First-principles data

formula & symmetry & case & method & remark & result & measured \\
\hline
hexagonal gadolinium oxide(0001) slab & P$\bar{3}$m1 & on: cation & r2SCAN & - & H$_2$O adsorption energy (ΔE$_{ads}$) at a cationic metal or metalloid center -0.64 eV; NH$_3$ adsorption energy (ΔE$_{ads}$) at a cationic metal or metalloid center -0.67 eV; cation-site adsorption energy of H$_2$O relative to that of NH$_3$ 0.02 eV & - \\
CaBaTe$_2$ & R$\bar{3}$m & - & r²SCAN+rVV10 & - & bulk modulus 37 GPa & - \\
Hg4Te3Se & P-4m2 & - & r²SCAN+rVV10 & - & density ρ 7.89 g/cm3; energy relative to competing phases 13 meV per atom; atomisation energy per atom 1.82 eV/atom; electronic density of states at the Fermi level N(E$_F$) 0.01 per eV per atom & - \\
holmium(III) sulfide & Pnma & - & r2SCAN & - & V/N 21.2 Å³ per atom & - \\
W$_{19}$La$_2$O$_{57}$(102) slab & P$\bar{1}$ & - & r2SCAN & - & surface formation energy 1.08 J/m^2 & - \\
calcium dialuminate & C2/c & - & a calculation of effective masses (r²SCAN on HSE06's structure, without spin-orbit coupling) & or more & effective hole mass m$_h$* along the direction of largest mass 50 m_0 & - \\
AlInCdO$_4$ & Cmcm & - & G0W0 with the Bethe-Salpeter equation (from r²SCAN) & - & lowest zero-momentum exciton energy E$_X$ (G0W0/BSE) 3.27 eV; calculated excitonic binding energy entering the optical bandgap 0.26 eV & - \\
6H-perovskite ZnBa$_3$Sb$_2$O$_9$ & - & - & r2SCAN & - & V/N 14.4 Å³ per atom & volume 14.29 Å³/atom (diffraction) \\
Os$_2$Bi$_2$O$_7$ & Fd$\bar{3}$m & - & PBEsol & - & density ρ 10.99 g/cm3; energy relative to competing phases 59 meV per atom; electronic density of states at the Fermi level N(E$_F$) 0.24 per eV per atom & - \\
InZnAgTe$_3$ & C222$_1$ & - & r²SCAN+rVV10 & - & magnetic moment 0.00 μ_B/atom & - \\
AlGaAg$_2$O$_4$ & P$\bar{3}$m1 & - & an optimally tuned hybrid (PBE-based) & - & tuned short-range Fock exchange fraction α 32.7 %; Wannier function spread (tuning orbital) 0.91 Å² & - \\
TcNb$_3$(103) slab & P4/mmm & - & r2SCAN & - & work function Φ 4.15 eV & - \\
Hf4Al3C6 & P63/mmc & - & r2SCAN & - & shear modulus 178 GPa; modulus of elasticity 419 GPa & - \\
Sn$_3$Be$_8$MnSi$_4$P$_{16}$ & I$\bar{4}$ & - & r2SCAN & - & E$_{form}$ -0.33 eV/atom & - \\
monoclinic zinc tungstate & - & - & PBEsol & - & density ρ 7.95 g/cm3; energy relative to competing phases -30 meV per atom & density 7.872 g/cm³ (sanmartinite (wolframite type), 298 K, X-ray density, X-ray diffraction) \\
zinc-blende gallium arsenide & - & - & r2SCAN & - & density ρ 5.28 g/cm3; atomisation energy per atom 3.31 eV/atom & density 5.32 g/cm³ (cubic, 298 K), cohesive energy 3.25 eV per atom (zincblende) \\